{"formula": "OsCl₄", "sg": "Cmmm", "case": "neutral Cl vacancy (2-fold site), 30-atom simulation cell", "xc": "r²SCAN+D3(BJ)", "calculated max. energy gap near E_F [eV]": 0.676, "calculated energy of the lowest unoccupied state relative to the highest occupied state [eV]": 0.676}
{"formula": "Y₂O₂BrI", "sg": "P4mm", "case": "Br-site Te, 1/4 substitution", "xc": "evGW@r²SCAN", "calculated max. energy gap near E_F [eV]": 2.787, "calculated energy of the lowest unoccupied state relative to the highest occupied state [eV]": 1.833}
{"formula": "Sr₄PbO₅", "sg": "I4", "case": "neutral Pb vacancy, 40-atom simulation cell", "xc": "HSE06", "calculated max. energy gap near E_F [eV]": 2.138, "calculated energy of the lowest unoccupied state relative to the highest occupied state [eV]": 2.138}
{"formula": "K2CuNiF6", "sg": "I4/mmm", "case": "Sr substituting for K, 1 in 6", "xc": "vdW-DF", "calculated max. energy gap near E_F [eV]": 1.772, "calculated energy of the lowest unoccupied state relative to the highest occupied state [eV]": 0.000}
{"formula": "BaCuP₂O₇", "sg": "P-1", "case": "neutral O vacancy (site 6 of 7), 44-atom simulation cell", "xc": "DD-r²SCANH", "calculated max. energy gap near E_F [eV]": 4.293, "calculated energy of the lowest unoccupied state relative to the highest occupied state [eV]": 4.293, "cell spin magnetic moment [Bohr magnetons]": 4, "maximum local spin moment [Bohr magnetons]": 0.850}
{"formula": "CaY₂O₄", "sg": "Cmcm", "case": "Y-site Sr, 1/8 substitution", "xc": "DSH", "remark": "doubtful", "calculated max. energy gap near E_F [eV]": 3.112}
{"formula": "RbTlI₂", "sg": "R3m", "case": "Tl-site Cd, 1/7 substitution", "xc": "HSE06", "calculated max. energy gap near E_F [eV]": 1.653, "calculated energy of the lowest unoccupied state relative to the highest occupied state [eV]": 1.026, "cell spin magnetic moment [Bohr magnetons]": 1, "maximum local spin moment [Bohr magnetons]": 0.545}
{"formula": "LiHg₂TlS₄", "sg": "I-42m", "xc": "HSE06", "calculated max. energy gap near E_F [eV]": 1.317, "calculated energy of the lowest unoccupied state relative to the highest occupied state [eV]": 1.317}
{"formula": "TlCoBiCl₆", "sg": "P312", "case": "Cl-site O, 1/18 substitution", "xc": "PBEsol", "remark": "doubtful", "calculated max. energy gap near E_F [eV]": 0.636}
{"formula": "Ba3Y4O9", "sg": "R3", "case": "Au substituting for Y (site 2 of 4), 1 in 8", "measured": "undoped Ba3Y4O9 (R3): band gap 5.59 eV (powder, diffuse reflectance)", "xc": "PBEsol", "remark": "doubtful: the cell's symmetry or starting geometry may have kept it from a lower structure", "calculated max. energy gap near E_F [eV]": 1.990, "calculated energy of the lowest unoccupied state relative to the highest occupied state [eV]": 0.401}
{"formula": "AlSb", "sg": "P42/mnm", "measured": "AlSb (zincblende, F-43m): band gap 1.62 eV", "xc": "DD-RSH-CAM", "calculated max. energy gap near E_F [eV]": 1.395, "calculated energy of the lowest unoccupied state relative to the highest occupied state [eV]": 1.395}
{"formula": "YTlSSe", "sg": "P63mc", "case": "P substituting for Se, 1 in 8", "xc": "HSE06", "calculated max. energy gap near E_F [eV]": 1.699, "calculated energy of the lowest unoccupied state relative to the highest occupied state [eV]": 0.000}
{"formula": "BaCuSeF", "sg": "P4/nmm", "case": "Cl substituting for F, 1 in 8", "measured": "BaCuSeF (P4/nmm): band gap 3.0 eV (298 K, bulk sample, undoped)", "xc": "DD-RSH-CAM", "calculated max. energy gap near E_F [eV]": 3.338, "calculated energy of the lowest unoccupied state relative to the highest occupied state [eV]": 3.338}
{"formula": "SrCa₂As₂", "sg": "P-3m1", "case": "Ca-site Bi, 1/12 substitution", "xc": "HSE06", "remark": "doubtful", "calculated max. energy gap near E_F [eV]": 0.654, "cell spin magnetic moment [Bohr magnetons]": 0.500, "maximum local spin moment [Bohr magnetons]": 0.096}
{"formula": "MgZnO2", "sg": "Pmm2", "measured": "Mg0.5Zn0.5O (alloy): band gap 4.5 eV (film)", "xc": "HSE06", "calculated max. energy gap near E_F [eV]": 3.419, "calculated energy of the lowest unoccupied state relative to the highest occupied state [eV]": 3.419}
{"formula": "Cd₅Zn₂S₇", "sg": "P1", "case": "Cd-site Al (site 5 of 5), 1/10 substitution", "xc": "r²SCAN+rVV10", "calculated max. energy gap near E_F [eV]": 1.709, "calculated energy of the lowest unoccupied state relative to the highest occupied state [eV]": 0.000}
{"formula": "Ga7PAs6", "sg": "R3m", "case": "neutral O interstitial, 42-atom cell", "xc": "SCAN+rVV10", "calculated max. energy gap near E_F [eV]": 0.853, "calculated energy of the lowest unoccupied state relative to the highest occupied state [eV]": 0.853}
{"formula": "alpha-BaZrP₂O₈", "sg": "C2/m", "case": "neutral interstitial O, 36-atom simulation cell", "xc": "DD-r²SCANH", "calculated max. energy gap near E_F [eV]": 7.293, "calculated energy of the lowest unoccupied state relative to the highest occupied state [eV]": 7.293}
{"formula": "Pb4S2SeTe", "sg": "P-1", "xc": "LAK", "calculated max. energy gap near E_F [eV]": 1.081, "calculated energy of the lowest unoccupied state relative to the highest occupied state [eV]": 1.081}
{"formula": "VSn3S6Se2", "sg": "Cm", "case": "neutral Sn vacancy (next to 4 S and 2 Se), 24-atom cell", "xc": "CAM-B3LYP", "calculated max. energy gap near E_F [eV]": 3.884, "calculated energy of the lowest unoccupied state relative to the highest occupied state [eV]": 3.884, "cell spin magnetic moment [Bohr magnetons]": 0.000, "maximum local spin moment [Bohr magnetons]": 0.005}
{"formula": "H₄FeNBr₃", "sg": "P6₃", "case": "N-site S, 1/4 substitution", "xc": "SOGGA", "calculated max. energy gap near E_F [eV]": 0.370, "calculated energy of the lowest unoccupied state relative to the highest occupied state [eV]": 0.000}
{"formula": "Al₂B₅N₇", "sg": "Cm", "xc": "HSE06", "calculated max. energy gap near E_F [eV]": 3.055, "calculated energy of the lowest unoccupied state relative to the highest occupied state [eV]": 3.055}
{"formula": "Fr₂MgH₄", "sg": "I4/mmm", "case": "neutral H vacancy (5-fold site), 63-atom simulation cell", "xc": "PBE0", "calculated max. energy gap near E_F [eV]": 2.454, "calculated energy of the lowest unoccupied state relative to the highest occupied state [eV]": 1.847, "cell spin magnetic moment [Bohr magnetons]": 1, "maximum local spin moment [Bohr magnetons]": 0.038}
{"formula": "Ge2Sb4S3Te5", "sg": "Cm", "case": "P substituting for S (site 1 of 3), 1 in 9", "xc": "HSE06", "calculated max. energy gap near E_F [eV]": 0.242, "calculated energy of the lowest unoccupied state relative to the highest occupied state [eV]": 0.000}
{"formula": "zircon-type LuVO4", "sg": "I41/amd", "case": "P substituting for O, 4.17% P", "measured": "undoped LuVO4 (I41/amd): band gap 3.79 eV (normal-incidence reflectance maximum)", "xc": "mBEEF", "calculated max. energy gap near E_F [eV]": 0.802, "calculated energy of the lowest unoccupied state relative to the highest occupied state [eV]": 0.802}
{"formula": "Pb₂Sn₂S₃Te", "sg": "P-1", "case": "neutral Sn vacancy, 32-atom simulation cell", "xc": "HSE06", "calculated max. energy gap near E_F [eV]": 0.443, "calculated energy of the lowest unoccupied state relative to the highest occupied state [eV]": 0.205}
{"formula": "In₅GaSe₃S₃", "sg": "P1", "case": "neutral Se-on-S antisite (site 3 of 3), 36-atom simulation cell", "xc": "HSE06+D3(BJ)", "calculated max. energy gap near E_F [eV]": 1.466, "calculated energy of the lowest unoccupied state relative to the highest occupied state [eV]": 1.466}
{"formula": "Fr2NaRhF6", "sg": "Fm-3m", "case": "Cl substituting for F, 1 in 18", "xc": "HSE06", "calculated max. energy gap near E_F [eV]": 3.970, "calculated energy of the lowest unoccupied state relative to the highest occupied state [eV]": 3.970}
{"formula": "Tl₃SeI", "sg": "P6₃/mmc", "xc": "DD-r²SCANH", "calculated max. energy gap near E_F [eV]": 2.033, "calculated energy of the lowest unoccupied state relative to the highest occupied state [eV]": 2.033}
{"formula": "MgGa2Te4", "sg": "I-4", "xc": "PBEsol+D3", "calculated max. energy gap near E_F [eV]": 1.490, "calculated energy of the lowest unoccupied state relative to the highest occupied state [eV]": 1.490}
{"formula": "BiTaO4", "sg": "P-1", "case": "Fe substituting for Ta (site 2 of 2), 25% Fe", "measured": "undoped BiTaO4 (P-1): band gap 3.06 eV (powder, UV-vis diffuse reflectance)", "xc": "HSE06", "calculated max. energy gap near E_F [eV]": 2.057, "calculated energy of the lowest unoccupied state relative to the highest occupied state [eV]": 2.057, "cell spin magnetic moment [Bohr magnetons]": 5, "maximum local spin moment [Bohr magnetons]": 4.139}
{"formula": "B5P2As2Sb", "sg": "R3m", "case": "neutral H interstitial, 30-atom cell", "xc": "HSE06", "calculated max. energy gap near E_F [eV]": 0.207, "calculated energy of the lowest unoccupied state relative to the highest occupied state [eV]": 0.000}